{"compound": "Ba2ZrRuO6", "space_group": "P4/mmm", "method": "WC", "net magnetic moment [μB/atom]": 0.16}
{"compound": "Mg2CdZn3O6 (magnesium cadmium zinc oxide)", "space_group": "P3m1", "system": "N_{O} center (site 3 of 6), sublattice concentration 1/18", "method": "r2SCANh", "calculated gap between filled and empty levels [eV]": 1.005, "net spin moment of the cell [μB]": 1, "largest spin moment on one atom [μB]": 0.567}
{"compound": "B20 PtGa", "system": "Pt_{Ga}[0] center, Ga-rich environment, 32 atoms per supercell", "method": "r2SCAN meta-GGA", "remark": "doubtful: it includes the strain energy of another functional's geometry", "formation energy [eV]": 2.97}
{"compound": "As3PNb4O16", "space_group": "P1", "method": "SevenNet-0 (machine-learned potential)", "shear modulus (Hill average) [GPa]": 28.74, "Young's modulus (Hill average) [GPa]": 73.57, "highest zone-centre vibration of the computed cell [cm⁻¹]": 889.6, "energy of mixing from AsNbO4 and PNbO4 in the Pna21 structure [meV/atom]": 0.656, "Poisson's ratio (Hill average)": 0.280, "longitudinal speed of sound in a polycrystal [km/s]": 4.658}
{"compound": "Ta3NbC4 (tantalum niobium carbide)", "space_group": "R-3m", "system": "V_{Ta}[0] center (site 1 of 2), supercell size: 32 atoms", "method": "r2SCAN+rVV10", "density of states within about 0.4 eV of the Fermi level [states/eV per atom]": 0.303}
{"compound": "L12 Pd3Fe", "method": "DFT (PBEsol)", "volume [Å³/atom]": 14.0}
{"compound": "SrCaSbI(110) surface", "space_group": "P4/mmm", "system": "9.9 Å thick", "method": "PBE+D3(BJ)", "remark": "doubtful: it includes the strain energy of another functional's geometry", "surface energy [J/m2]": 0.40}
{"compound": "dyscrasite (Ag3Sb)", "space_group": "Pmm2", "measured": "a = 2.979, b = 4.813, c = 5.215 Å (diffraction, on the paper's own axes)", "method": "DFT (PBEsol)", "lattice constant a [Å]": 3.247, "lattice constant b [Å]": 4.664, "lattice constant c [Å]": 4.984}
{"compound": "CdZn2O3 (cadmium zinc oxide)", "space_group": "Imm2", "system": "(010) surface plane, 15.0 Å thick", "method": "DFT (PBEsol)", "electron affinity [eV]": 5.55}
{"compound": "CoCu2 intermetallic", "space_group": "C2/m", "system": "(100) surface plane, 18.4 Å thick", "method": "r2SCAN meta-GGA", "work function [eV]": 4.88}
{"compound": "Fe7WNi2 intermetallic", "space_group": "Amm2", "method": "WC", "remark": "doubtful: it includes the strain energy of another functional's geometry", "energy of mixing from Fe4Ni and W4Ni in the Fmmm structure [meV/atom]": 14.90}
{"compound": "HfZr2Ti3NiAl2", "space_group": "Amm2", "method": "DFT (PBEsol)", "density of states within about 0.4 eV of the Fermi level [states/eV per atom]": 1.070, "energy of mixing from Hf3Ti3NiAl2 and Zr3Ti3NiAl2 in the Amm2 structure [meV/atom]": 6.454}